DFT results

AgSbS2 (Pnma), +0.5% biaxial strain in the (010) plane
functional: PET-OMat-S+D3(BJ) (machine-learned potential)
cell volume per atom: 22.9 Å^3/atom
observed: unstrained AgSbS2 (C2/c): volume 23.17 Å³/atom (diffraction)

TcPdO4 (P21/c), +1.5% biaxial strain in the (001) plane
functional: PBEsol
cell volume per atom: 11.0 Å^3/atom